Calculated properties

According to r2SCAN, Cu3TlS2 (space group C2/m, #12) has an atomic volume of 18 Å3/atom.
According to r2SCAN, SrIBr (space group Pnma, #62) has an atomic volume of 34 Å3/atom.
At the r2SCAN+U level, CuCrF6 (space group P312) shows an atomic volume of 11 Å3/atom.
According to r2SCAN+rVV10, SnCs2I3Br3 (space group Pmn21, #31) has an atomic volume of 39 Å3/atom.
According to r2SCAN+rVV10, Al2Ca3P4 (space group C2/c, #15) has an atomic volume of 22 Å3/atom.
At the r2SCAN level, MgB4C2N2 (space group Cmce, #64) shows an atomic volume of 10 Å3/atom.
According to r2SCAN+rVV10, Zn2CaAs2 (space group P-3m1, #164) has an atomic volume of 21 Å3/atom. When it is measured, the volume is 21.03 Å³/atom (diffraction).
According to HSE06, Ga3ScP4 (space group P-43m, #215) has an atomic volume of 22 Å3/atom.